Calculated properties

r²SCAN gives orthorhombic ScInS2Cl2 in Pmmn, no. 59 an energy separation between the highest and second-highest valence bands at the VBM k-point of 0.26 eV, a smallest separation ΔE_min to the next band for near-edge hole states of 0.23 eV and a hole effective mass averaged in the layer plane of 0.59 m0.

HSE gives cubic Ba2HfSnO6 in Fm-3m, no. 225 a cell volume per atom of 14 Å³ per atom.

r²SCAN gives LaAuOTe in P4/nmm a cell volume per atom of 22 Å³ per atom.

r²SCAN predicts that trigonal K3CaIrH6 in P312, no. 149 has a frequency of the highest optical mode at q = 0 neglecting LO–TO splitting of 2090 cm⁻¹ and a lowest optic-mode frequency ω_opt,min of -144 cm⁻¹.

r²SCAN predicts that Li3AuO in Pm-3m has a formation energy per atom of -1.3 eV atom⁻¹.

r²SCAN gives V8H3 in I-4m2 a magnetization M of 0.0 μB per atom.

rev-vdW-DF2 predicts that C54 TiSi2 in Fddd, no. 70 has a formation energy per atom of -0.6 eV atom⁻¹. Measurements on it find a formation enthalpy of -160 kJ/mol (mass spectrometry).

r²SCAN predicts that orthorhombic LuYS3 in Pnma, no. 62 has a formation energy per atom of -2.3 eV atom⁻¹.

r2SCAN, averaged at 300 K predicts that rhombohedral Cs2SrTa2O7 in R-3m, no. 166 has a direction-averaged hole mass of 7.00 m0.

r2SCAN+rVV10 predicts that Tl3NbS4 in I-43m has an effective hole mass mh* along the direction of largest mass of 0.95 m0, an energy separation between the highest and second-highest valence bands at the VBM k-point of 0.51 eV, a smallest splitting between the lowest and next conduction bands near the conduction band minimum of 0.06 eV, a smallest separation ΔE_min to the next band for near-edge hole states of 0.27 eV, an energy of the lowest opposite-spin conduction state above the conduction band minimum of 0.00 eV and an abs(Ev↑ − Ev↓) of 0.00 eV.

HSE gives BiInO3 in Pna21 a computed band gap of 4.2 eV.

HSE gives tetragonal PbBi2O4 in I4/mmm, no. 139 a computed band gap of 0.8 eV.